formula & symmetry & system & theory & remark & calculated band gap [eV] & experimental value \\
\hline
w-boron arsenide & - & - & r²SCAN & - & 1.33 & BAs (zincblende, F-43m): band gap = 1.82 eV \\
Na4Sn2Si3O12 & R-3c, no. 167 & - & DD-r2SCANH with spin-orbit coupling & - & 7.44 & - \\
K3Cu3Se2S & Cmcm & - & HSE & - & 2.55 & - \\
NaGaI2 & Cmcm, no. 63 & - & r2SCAN+rVV10 & - & 2.03 & - \\
ordered Ba0.2Sr0.8O & I4/m, no. 87 & - & an optimally tuned hybrid with spin-orbit coupling & - & 4.91 & - \\
Er3Pt4 & R-3, no. 148 & - & r²SCAN & 4f levels left out & 0.00 & - \\
CsY2Ga6 & P6/mmm, no. 191 & - & GGA-PBE & - & 0.00 & - \\
Bi2NF3 & C2, no. 5 & spin polarisation off & r2SCAN+rVV10 & - & 2.09 & - \\
GaRhCl6 & Fdd2, no. 43 & - & HSE & - & 3.56 & - \\
ThPt2B2C & I4/mmm & - & r²SCAN & - & 0.00 & band gap = 0 eV (a metal, no gap) \\
CsBaRh4Ge4 & P4/nmm, no. 129 & - & r²SCAN & - & 0.00 & - \\
CdGeI & P-3m1, no. 164 & - & DD-r2SCANH with spin-orbit coupling & - & 1.19 & - \\
cesium hexafluorohafnate & P-3m1, no. 164 & - & HSE & - & 9.68 & - \\
Zr3W2Ga3B & P63/mcm & - & r²SCAN & - & 0.00 & - \\
NbIO6 & P2_1/c, no. 14 & - & HSE & - & 3.16 & - \\
PbMgZrF8 & C2/c, no. 15 & - & r²SCAN & - & 5.93 & - \\
Ba2LaScO5 & Ima2, no. 46 & - & r²SCAN & - & 3.05 & - \\
Li2Ce4N4S3 & R-3m, no. 166 & - & HSE & - & 2.06 & - \\
HfO(SO4) & C2/c & - & HSE & - & 5.67 & - \\
thortveitite-type calcium pyroarsenate & C2/m, no. 12 & - & DD-r2SCANH with spin-orbit coupling & - & 7.78 & - \\
tantalum borate & I4_1/amd, no. 141 & start: r²SCAN & GW (G₀W₀@r2SCAN) & - & 5.62 & - \\
indium sulfide bromide & P2_1/m, no. 11 & - & r2SCAN+rVV10 & - & 2.03 & - \\
NiRhIr2 & I-4m2, no. 119 & - & r²SCAN & - & 0.00 & - \\
In3SnI5 & P-3m1, no. 164 & - & r2SCAN+rVV10 & - & 1.40 & - \\
CsAlO2 & Fd-3m & - & an optimally tuned hybrid with spin-orbit coupling & - & 7.59 & - \\
YBiCl6 & R-3, no. 148 & - & HSE & - & 4.56 & - \\
Na2Ba4V2O9(O2) & P-1, no. 2 & - & r2SCANh & - & 3.61 & - \\
tellurium & R-3m, no. 166 & - & r2SCAN+rVV10 & - & 0.00 & Te (trigonal): band gap = 0.33 eV (300 K, direct) \\
ThP2 & P2_1/m, no. 11 & - & r2SCAN+rVV10 & - & 0.00 & - \\
Sc3AlO6 & R-3, no. 148 & - & HSE & - & 6.29 & - \\
La3WO6Cl3 & P63/m & - & DD-r2SCANH with spin-orbit coupling & - & 5.36 & optical gap = 3.84 eV (powder, diffuse reflectance) \\
CsSbF6 & R-3 & - & HSE & - & 7.83 & - \\